Crystal & Symmetry & Method & Shear modulus G [GPa] & E [GPa] & Poisson coefficient & Crystallographic density Dx [g/cm3] & B [GPa] & A^U & experiment \\
\hline
Bi2Sr2Ba2S & I4/mmm, no. 139 & r2SCAN+rVV10 & 21.0 & 52.2 & 0.24 & 5.37 & 33.6 & 0.96 & - \\
Ba4In2Te2Se5 & P4/mbm & r2SCAN+rVV10 & 18.0 & 45.8 & 0.27 & 5.65 & 33.7 & 0.20 & - \\
terbium chromate(V) & I4122, no. 98 & r2SCAN+U & 50.4 & 135 & 0.34 & 5.73 & 138 & 2.6 & - \\
CaPd4 & I4/m & r²SCAN & 40.8 & 110 & 0.35 & 9.27 & 118 & 1.1 & - \\
Ti2AgSe4 & P2/m, no. 10 & r²SCAN & 24.3 & 63.5 & 0.30 & 5.62 & 52.4 & 1.2 & - \\
MoUO5 & Pcca, no. 54 & r2SCAN+U & 69.2 & 182 & 0.32 & 7.02 & 164 & 1.5 & - \\
Pt3ScLa2Si4 & P-4m2, no. 115 & r²SCAN & 56.7 & 148 & 0.31 & 8.81 & 130 & 0.09 & - \\
Al8CoSc2 & P4/mmm, no. 123 & r²SCAN & 79.9 & 190 & 0.19 & 3.37 & 103 & 0.01 & - \\
Ru2Gd5O12 & C2/m, no. 12 & r²SCAN & 69.3 & 182 & 0.31 & 7.59 & 161 & 0.17 & - \\
Ca2GeAs2 & P21/c, no. 14 & r²SCAN & 29.0 & 72.2 & 0.24 & 4.12 & 47.0 & 0.60 & - \\
BaTiSi3O9 & P-6c2 & r²SCAN & 61.6 & 158 & 0.28 & 3.66 & 120 & 0.03 & density = 3.64 g/cm³ (benitoite), bulk modulus = 117.9 GPa (benitoite, low-pressure hexagonal, single crystal, single-crystal X-ray diffraction compression) \\
MoNbSe4 & P-6m2, no. 187 & r2SCAN+rVV10 & 27.6 & 69.3 & 0.26 & 6.51 & 34.5 & 4.8 & - \\
CeLiGe2 & Pnma, no. 62 & r²SCAN & 44.9 & 107 & 0.19 & 5.78 & 54.6 & 0.64 & - \\
Ti3Si4 & Cmcm, no. 63 & r²SCAN & 84.9 & 212 & 0.25 & 4.15 & 142 & 0.49 & - \\
YLa5P6 & C2/m, no. 12 & r2SCAN+rVV10 & 50.1 & 124 & 0.24 & 4.99 & 79.6 & 0.60 & - \\
Zn2PdLa8 & C2/m, no. 12 & r²SCAN & 12.5 & 33.6 & 0.35 & 6.62 & 36.7 & 1.0 & - \\